Na2Sb2(C2O4)F6 (C2/c): theory against experiment

Volume. Calculations give 13.88 Å³/atom with r²SCAN and 13.37 Å³/atom with r2SCAN+rVV10. In the lab it is 13.81 Å³/atom (diffraction).